Computed values

At the HSE06 level, GaLaTeO<sub>6</sub> in P312 shows a calculated smallest direct band-gap energy E<sub>g</sub>,dir of 5.42 eV, a mass density of 5.99 g/cc and an energy above the convex hull of competing phases of -42 meV/atom.

At the r2SCAN+rVV10 level, FeSbO3 in R-3 shows a calculated smallest direct band-gap energy E<sub>g</sub>,dir of 1.32 eV.

At the HSE06 level, monoclinic YKGeS4 in #4 shows a calculated smallest direct band-gap energy E<sub>g</sub>,dir of 3.56 eV. Experimentally, YKGeS4 (P21) has a band gap of 3.15 eV.

At the HSE06 level, CrLi<sub>2</sub>O<sub>3</sub> in Fddd shows a calculated smallest direct band-gap energy E<sub>g</sub>,dir of 2.64 eV and a mass density of 3.81 g/cc.

According to HSE06, Li3Zr6Cl11 in P-3m1 has a calculated smallest direct band-gap energy E<sub>g</sub>,dir of 1.08 eV.

At the PBE level, IrSn<sub>2</sub>NaS<sub>6</sub> in C2/m shows a calculated smallest direct band-gap energy E<sub>g</sub>,dir of 1.63 eV.

At the r²SCAN level, Si3As2P in Amm2 shows a calculated smallest direct band-gap energy E<sub>g</sub>,dir of 1.71 eV.

According to r²SCAN, SrFe2O4 in Cm has a calculated smallest direct band-gap energy E<sub>g</sub>,dir of 2.69 eV.

According to PBE, TlMnF4 in C2/c has a calculated smallest direct band-gap energy E<sub>g</sub>,dir of 1.40 eV.

At the HSE06 level, MoHgO<sub>4</sub> in C2/c shows a calculated smallest direct band-gap energy E<sub>g</sub>,dir of 3.74 eV.

At the HSE06 level, CuLi<sub>2</sub>P in Cmcm shows a calculated smallest direct band-gap energy E<sub>g</sub>,dir of 0.90 eV and a mass density of 3.06 g/cc.

According to HSE06, MoAg<sub>2</sub>O<sub>4</sub> in Fd-3m has a calculated smallest direct band-gap energy E<sub>g</sub>,dir of 3.59 eV. Experiment gives it an optical gap of 3.38 eV (the highest of five samples, the lowest being 3.30 eV, at an unstated temperature, by diffuse reflectance, on a powder).

According to HSE06, CsAuS2 in P4/mbm has a calculated smallest direct band-gap energy E<sub>g</sub>,dir of 2.48 eV.

At the r2SCANh level, ordered In<sub>0.5</sub>Al<sub>0.5</sub>P in Pmc2<sub>1</sub> shows a calculated smallest direct band-gap energy E<sub>g</sub>,dir of 2.57 eV, a mass density of 3.70 g/cc and an energy above the convex hull of competing phases of 12 meV/atom. Experimentally, In0.5Al0.5P (zincblende random alloy, F-43m) has a smallest direct gap of 2.6 eV (film, low-temperature optical absorption).

According to HSE06, Au<sub>7</sub>Cs<sub>5</sub>As<sub>4</sub> in P-3m1 has a calculated smallest direct band-gap energy E<sub>g</sub>,dir of 2.04 eV.

At the HSE06 level, IrP<sub>3</sub>H<sub>6</sub> in R32 shows a calculated smallest direct band-gap energy E<sub>g</sub>,dir of 3.89 eV.

According to r²SCAN, Mg4Ge2MoO11 in C2 (no spin) has a calculated smallest direct band-gap energy E<sub>g</sub>,dir of 4.36 eV.

At the HSE06 level, cubic MgO<sub>2</sub> shows a calculated smallest direct band-gap energy E<sub>g</sub>,dir of 6.69 eV, a mass density of 3.31 g/cc and an energy above the convex hull of competing phases of 143 meV/atom. As measured, MgO2 (Pa-3) has a density of 3.3 g/cm³. As measured, MgO2 (Pa-3) has an optical gap of 4.41 eV (nanostructure, UV-Vis absorption).

At the HSE06 level, Na<sub>2</sub>K<sub>2</sub>SiSe<sub>4</sub> in P-4 shows a calculated smallest direct band-gap energy E<sub>g</sub>,dir of 3.15 eV.

According to HSEsol, PtK<sub>2</sub>S<sub>2</sub> in Immm has a calculated smallest direct band-gap energy E<sub>g</sub>,dir of 3.07 eV, a calculated band gap with SOC of 2.37 eV, a mass density of 4.77 g/cc and an energy above the convex hull of competing phases of -110 meV/atom.

According to HSE06, AlGaCdTe<sub>4</sub> in I-4 has a calculated smallest direct band-gap energy E<sub>g</sub>,dir of 2.46 eV.

According to HSE06, BiBO<sub>3</sub> in R3c has a calculated smallest direct band-gap energy E<sub>g</sub>,dir of 4.69 eV, a calculated band gap with SOC of 3.36 eV, a mass density of 6.73 g/cc and an energy above the convex hull of competing phases of 19 meV/atom.

According to HSE06, SrGeP<sub>2</sub> in Pna2<sub>1</sub> has a calculated smallest direct band-gap energy E<sub>g</sub>,dir of 2.28 eV.

According to HSE06, La2AsO2 in C2/m has a calculated smallest direct band-gap energy E<sub>g</sub>,dir of 0.97 eV, a mass density of 5.70 g/cc and an energy above the convex hull of competing phases of 40 meV/atom.

According to HSE06, CuAgS in Cmcm has a calculated smallest direct band-gap energy E<sub>g</sub>,dir of 1.89 eV. Measurements on CuAgS (room-temperature orthorhombic (beta), Cmc21) find a band gap of 1.25 eV (powder, 300 K, diffuse reflectance).

According to HSE06, TlRbSe in Pnma has a calculated smallest direct band-gap energy E<sub>g</sub>,dir of 2.13 eV.

According to PBE, CsI in F-43m has a calculated smallest direct band-gap energy E<sub>g</sub>,dir of 3.85 eV. Measurements on CsI (Pm-3m) find a band gap of 6.1 eV (300 K, Tl-activated scintillator).

At the HSE06 level, Sr<sub>2</sub>Na<sub>2</sub>OTe<sub>2</sub> in I4/mmm shows a calculated smallest direct band-gap energy E<sub>g</sub>,dir of 2.91 eV.

According to HSE06, Zr<sub>2</sub>HfI<sub>6</sub> in C2/m has a calculated smallest direct band-gap energy E<sub>g</sub>,dir of 0.72 eV.

According to r2SCAN+rVV10, V<sub>2</sub>CsHSe<sub>2</sub> in P4/mmm has a calculated smallest direct band-gap energy E<sub>g</sub>,dir of 0.79 eV.

According to HSEsol, Hf<sub>2</sub>LaRbO<sub>6</sub> in R3 has a calculated smallest direct band-gap energy E<sub>g</sub>,dir of 5.60 eV and a mass density of 8.20 g/cc.

At the HSE06 level, Al<sub>15</sub>Lu<sub>17</sub>O<sub>48</sub> in R-3 shows a calculated smallest direct band-gap energy E<sub>g</sub>,dir of 6.01 eV, a mass density of 7.51 g/cc and an energy above the convex hull of competing phases of 44 meV/atom.